Na$_{7}$Co$_{2}$O$_{6}$ (space group C2/c); vdW-DF2; volume 14.8 Å3/atom [experimental value: volume 14.47 Å³/atom (diffraction)]